Calculated properties

GFN1-xTB (tight binding) gives Pb<sub>3</sub>CdSeTe<sub>3</sub> (Cm, #8) (+3% biaxial strain in the (001) plane) an elastic strain energy of 15.15 meV/atom and a ⟨σ<sub>∥</sub>⟩ (tension positive) of 2.760 GPa.

LDA gives PtLi<sub>7</sub> (Fm-3m, #225) (+2% biaxial strain in the (001) plane) an elastic strain energy of 0.560 meV/atom and a ⟨σ<sub>∥</sub>⟩ (tension positive) of 0.310 GPa.

MACE-MPA-0 (machine-learned potential) predicts that Lu<sub>3</sub>Ta<sub>2</sub>N<sub>5</sub>O<sub>2</sub> (I4/mmm, #139) has a frequency of the lowest Γ-point optical mode (negative values denote imaginary frequencies) of -172.8 cm-1.

rev-vdW-DF2 gives rutile-type WO<sub>2</sub> a calculated electronic band gap of 0.00 eV.

PBE0 predicts that C<sub>16</sub>H<sub>11</sub>N<sub>3</sub> (P-1, #2) (at 3 GPa) has a calculated electronic band gap of 2.98 eV.

vdW-DF-cx predicts that MoRuCoSi<sub>3</sub> (Pmm2, #25) (remark: doubtful: it includes the strain energy of another functional's geometry) has a formation enthalpy of -0.30 eV/atom.

r2SCAN predicts that Ca<sub>4</sub>NiCu<sub>3</sub> (Pmm2, #25) has a calculated electronic band gap of 0.00 eV.

r2SCAN+rVV10 predicts that Cd<sub>3</sub>STe<sub>2</sub> (Imm2, #44) has a mean atomic volume of 31.2 Å³/atom.

PBEsol predicts that BiAsS (Pnma, #62) has a mean atomic volume of 23.4 Å³/atom.

PBEsol+DMFT predicts that Hf<sub>4</sub>CrCN<sub>4</sub> (I4mm, #107) has a largest long-lived d-shell local moment in the paramagnetic state of 3.180 μB and a largest instantaneous d-shell magnetic moment of 3.407 μB.

MACE-MPA-0 (machine-learned potential) predicts that Co<sub>4</sub>PdMn (Cm, #8) has a compression modulus of 144 GPa.

PBEsol gives BAl<sub>2</sub>Sb<sub>2</sub>As (P3m1, #156) a mean atomic volume of 23.9 Å³/atom.

PBEsol predicts that InGeP (P6<sub>3</sub>mc, #186) (-4.5% biaxial strain in the (11-20) plane) (remark: doubtful) has an extinction coefficient at 589 nm of 5.013.

HSE06+D3 gives C<sub>12</sub>H<sub>12</sub>N<sub>2</sub>S<sub>2</sub> (P-1, #2) (at 3 GPa) an electron effective mass m* of 0.97 m_0.

r2SCAN gives SiO2 (I4/m) (on the lattice of GeO2) (remark: doubtful) a reciprocal of the direction-averaged inverse hole effective mass of 4.321 m_0.

r2SCAN gives IrPtAg<sub>2</sub>Al<sub>4</sub> (P4mm, #99) (+3% uniaxial strain along [100]) an electronic DOS in a window of about ±0.2 eV centered on the Fermi energy of 0.287 states/eV per atom, an elastic strain energy of 3.861 meV/atom and a uniaxial stress (tension positive) of 1.703 GPa.

r2SCAN predicts that ordered Al<sub>0.5</sub>Ga<sub>0.5</sub>B<sub>2</sub> (Fddd, #70) has an electronic DOS in a window of about ±0.4 eV centered on the Fermi energy of 0.130 states/eV per atom and a total energy with respect to the Immm-ordered phase of 3.448 meV/atom.

HSE06 gives CaSnS<sub>2</sub> (P4/mmm, #123) a total energy with respect to the P21/m structure of -17.58 meV/atom.

SG4 gives NbPtCu<sub>4</sub> (F-43m, #216) (+3.6% biaxial strain in the (001) plane) a mean atomic volume of 13.2 Å³/atom.

PET-OMat-S (machine-learned potential) gives Cu a mean atomic volume of 11.8 Å³/atom. When it is measured, the volume is 11.79 Å³/atom (293 K, diffraction).

MACE-MPA-0 (machine-learned potential) gives Cu2GaScS4 (I-4) a mean atomic volume of 20.3 Å³/atom.

LDA predicts that VNi (P4/nmm, #129) has a calculated electronic band gap of 0.00 eV.

r2SCAN predicts that H<sub>8</sub>Zn<sub>3</sub>P<sub>2</sub>O<sub>12</sub> (P2<sub>1</sub>/c, #14) has an electron effective mass m* of 0.44 m_0.

PBEsol predicts that RbY2TlSe4 (P-6m2) (+2% biaxial strain in the (11-20) plane, other dimensions held) has a reciprocal of the direction-averaged inverse hole effective mass of 0.591 m_0, an elastic strain energy of 6.586 meV/atom and a ⟨σ<sub>∥</sub>⟩ (tension positive) of 1.804 GPa.

PET-OMat-S+D3(BJ) (machine-learned potential) predicts that Ga<sub>3</sub>Al<sub>3</sub>As<sub>2</sub>Sb<sub>4</sub> (P3m1, #156) (remark: without LO-TO splitting) has a top zone-centre optical mode of 359 cm-1.

HSE06 gives TiNi<sub>2</sub>In (P4/mmm, #123) a frequency of the lowest Γ-point optical mode (negative values denote imaginary frequencies) of 106.2 cm-1.

PBEsol+DMFT gives MoGe (Pnma, #62) a largest long-lived d-shell local moment in the paramagnetic state of 0.090 μB, a largest instantaneous d-shell magnetic moment of 1.779 μB and a mass enhancement m*/m of 1.135.

r2SCAN gives Ti3TaCN (Amm2) (remark: doubtful: it includes the strain energy of another functional's geometry) a formation enthalpy of -1.08 eV/atom.

PBEsol gives CsLi<sub>2</sub>Br<sub>3</sub> (P-4m2, #115) (remark: doubtful) a reciprocal of the direction-averaged inverse hole effective mass of 1.500 m_0.

r2SCAN+D3(BJ) predicts that Mo3Se4Te2 (P3m1) (at 2 GPa) has a mean atomic volume of 21.7 Å³/atom.

PBEsol predicts that thiospinel CuRh<sub>2</sub>S<sub>4</sub> has a mean atomic volume of 16.4 Å³/atom. In experiments on CuRh2S4 (Fd-3m), the volume is 16.76 Å³/atom (diffraction).

LAK predicts that KBa<sub>2</sub>BiO<sub>5</sub> (Immm, #71) (-1% biaxial strain in the (010) plane) has an elastic strain energy of 2.512 meV/atom and a ⟨σ<sub>∥</sub>⟩ (tension positive) of -1.700 GPa.